DFT results

Task: estimate the vdW-DF2 result for rock-salt EuSe (Fm-3m).
Answer: volume 31 Å³/atom
Measurements on it find a volume of 29.66 Å³/atom (diffraction).

Task: estimate the GGA-PBEsol result for Ca2N (R-3m, rhombohedral).
Answer: isotropic shear modulus 15.8 GPa, isotropic Young's modulus 41.5 GPa, isotropic Poisson's ratio 0.310, elastic constant C11 106 GPa, elastic constant C12 29.3 GPa and elastic constant C13 6.0 GPa